DFT results

r2SCAN+U run on KCoScF6 (potassium cobalt scandium fluoride) (P312, No. 149) finished: calculated smallest direct gap = 4.09 eV
HSE06 run on ordered Sr0.75Ca0.25Se (Cmmm, No. 65) finished: calculated smallest direct gap = 3.02 eV, calculated electronic band gap Eg with SOC included = 2.88 eV, calculated smallest direct gap including spin–orbit coupling (SOC) = 2.88 eV
HSE06 run on C14H12ClNO (Pc, No. 7) finished: calculated smallest direct gap = 3.45 eV, calculated electronic band gap Eg with SOC included = 3.34 eV
HSE06 run on AcAg(SeO3)2 (R-3, No. 148) finished: calculated smallest direct gap = 5.26 eV, calculated electronic band gap Eg with SOC included = 5.10 eV, calculated smallest direct gap including spin–orbit coupling (SOC) = 5.23 eV
HSE06 run on Rb6Ta4S25 (rubidium tantalum sulfide) (C2/c, No. 15) finished: calculated smallest direct gap = 2.37 eV, calculated electronic band gap Eg with SOC included = 2.37 eV, calculated smallest direct gap including spin–orbit coupling (SOC) = 2.37 eV [measured: band gap = 2.35 eV (powder, diffuse reflectance)]
HSE06 run on Na2LiCuF6 (sodium lithium copper fluoride) (P21/c, No. 14) finished: calculated smallest direct gap = 4.19 eV
HSE06 run on CoAsTe (Pbca, No. 61) finished: calculated smallest direct gap = 0.67 eV, calculated electronic band gap Eg with SOC included = 0.62 eV, calculated smallest direct gap including spin–orbit coupling (SOC) = 0.70 eV
r2SCAN run on NaWSbO6 (Imma, No. 74) finished: calculated smallest direct gap = 3.46 eV, calculated electronic band gap Eg with SOC included = 3.27 eV
HSE06 run on LiBiF6 (R-3) finished: calculated smallest direct gap = 5.22 eV, calculated electronic band gap Eg with SOC included = 5.20 eV, calculated smallest direct gap including spin–orbit coupling (SOC) = 5.25 eV
HSE06 run on K4CdZnGe2 (potassium cadmium zinc germanide) (C2/m, No. 12) finished: calculated smallest direct gap = 0.89 eV, calculated electronic band gap Eg with SOC included = 0.53 eV
r2SCAN+rVV10 run on Cr(C3H6O)2(SCN)2 (P-1, No. 2) finished: calculated smallest direct gap = 1.17 eV
HSE06 run on SrTc2O8 (R-3) finished: calculated smallest direct gap = 4.69 eV, calculated electronic band gap Eg with SOC included = 4.65 eV
r2SCAN+rVV10 run on KTlGeSeS2 (P-1, No. 2) finished: calculated smallest direct gap = 2.22 eV, calculated electronic band gap Eg with SOC included = 1.84 eV
HSE06 run on Rb5CuO2Te (P4/mmm, No. 123) finished: calculated smallest direct gap = 2.22 eV, calculated electronic band gap Eg with SOC included = 2.16 eV, calculated smallest direct gap including spin–orbit coupling (SOC) = 2.19 eV
HSE06 run on C8H16CuF6N4O4V (P2/c) finished: calculated smallest direct gap = 3.31 eV
HSE06 run on C6H13NO2 (P1, No. 1) finished: calculated smallest direct gap = 6.88 eV, calculated electronic band gap Eg with SOC included = 6.82 eV